Calculated properties

When HfCo2Sn (Fm-3m) is measured, the saturation moment per atom is 0.5025 μB (polycrystal, SQUID magnetometry). According to PBEsol+SOC, Heusler HfCo2Sn (Fm-3m) has a magnetization M of 0.50 μB/atom.